Computed values

Within PBEsol, As1 B2 N1 (P-4m2) (+1% biaxial strain in the (110) plane) is found to have a volume per atom of 9.6 Å³/atom. Within PBEsol, ordered W₀.₅Mo₀.₅ (Cmmm) is found to have a D(EF) of 0.521 states/eV per atom and a mean Fermi speed of 8.119 10⁵ m/s. Na6AsPSe8 (P-4) (-1.5% biaxial strain in the (001) plane) was studied in PBEsol, where its volume per atom equals 23.6 Å³/atom. tetragonal PbTiO3 (P4mm) was studied in r2SCAN, where its computed smallest direct gap equals 2.594 eV. Ba1 O4 Se1 (F-43m) was studied in PBE, where its computed smallest direct gap equals 3.147 eV. A sheet of FeAlO2Cl2 was studied in PBEsol (remark: not the ground state), where its unit-cell parameter a equals 3.180 angstrom, its unit cell dimension b equals 3.694 angstrom, its mean nearest-neighbor separation equals 2.042 angstrom and its thickness excluding van der Waals radii equals 5.109 angstrom. InHg3O2 (Pmma) was studied in PBE, where its volumetric mass density equals 8.899 g/cm³, its mean nearest-neighbor separation equals 2.253 angstrom, its unit-cell parameter a equals 7.151 angstrom, its unit cell dimension b equals 6.350 angstrom, its length of lattice vector c equals 6.152 angstrom and its average Hg-site bond length (2 nearest neighbors) equals 2.625 angstrom. In the lab, unstrained InSe (rhombohedral, R3m) shows a smallest direct gap of 1.35 eV. monoclinic InSe (C2/m) (+3.6% biaxial strain in the (001) plane) was studied in PBE+D3(BJ) (remark: doubtful: the gap is so narrow that the bands may be crossed or inverted), where its computed smallest direct gap equals 0.803 eV. Within PBE+D3, Cd1 S3 Zn2 (R3) (-2% biaxial strain in the (0001) plane) is found to have a computed smallest direct gap of 1.520 eV. Li3LaBi2 (P-3m1) (-1% biaxial strain in the (0001) plane) was studied in r²SCAN+D3(BJ)-ATM, where its lowest zone-center optical phonon frequency (negative if imaginary) equals 65.70 1/cm. Within r²SCAN+rVV10, C5 Hf1 Nb4 (R-3m) (+1.2% biaxial strain in the (0001) plane) is found to have a computed band gap Eg of 0.00 eV. Within HSE06, ordered In₀.₂Sc₀.₈N (I4/m) is found to have a computed smallest direct gap of 2.560 eV. Within PBEsol, a nanosheet of Pt1 Se2 (-0.5% uniaxial strain in its plane, at right angles to a shortest lattice vector) (remark: doubtful) is found to have an electron effective mass m* of 0.28 m_0. Cl1 Li1 P1 Y1 (R3m) was studied in GW (G₀W₀@PBE), where its computed band gap Eg equals 2.84 eV. Al2 S2 Se1 (P-3m1) was studied in HSE06, where its computed smallest direct gap equals 1.372 eV. C14 ZrMn₂ was studied in RPBE, where its net magnetic moment μ equals 0.52 μB per atom. Experiment gives Ag (Fm-3m) a volume of 17.05 Å³/atom (293 K, diffraction). Within PBEsol, Ag (Fm-3m) is found to have a volume per atom of 16.6 Å³/atom. Experiment gives unstrained Ca1 P2 Zn2 (P-3m1) a volume of 19.31 Å³/atom (diffraction). Within LDA, Ca1 P2 Zn2 (P-3m1) (+1% biaxial strain in the (0001) plane) is found to have a volume per atom of 18.3 Å³/atom. cubic perovskite LaAlO₃ (-4.5% uniaxial strain along [111], other dimensions held) was studied in PBEsol, where its E_strain equals 32.03 meV/atom and its longitudinal stress in uniaxial tension (+) or compression (−) equals -21.80 GPa. Measurements on unstrained KNiF3 (cubic, Pm-3m) find an ordered moment of 2.2 μB (for Ni, 4.2 K). Within PBE+U, cubic perovskite KNiF₃ (Pm-3m) (-2.4% uniaxial strain along [110]) is found to have a maximum local spin moment of 1.818 Bohr magnetons. O2 Si1 (Cc) (+3% uniaxial strain along [010]) was studied in PBE (remark: doubtful), where its hole eff. mass (directional harmonic avg.) equals 2.041 m_0. C1 In1 Sc1 Ta1 (P6₃mc) (-1.6% biaxial strain in the (0001) plane) was studied in PBEsol, where its (0001) out-of-plane strain equals 0.817 %. CaSe2 (I4/mmm) was studied in PBE+D4, where its formation energy from the elements equals -1.11 eV/atom. Cr1 S2 Se2 W1 (P3m1) was studied in PBE+D3(BJ), where its volume per atom equals 17.7 Å³/atom.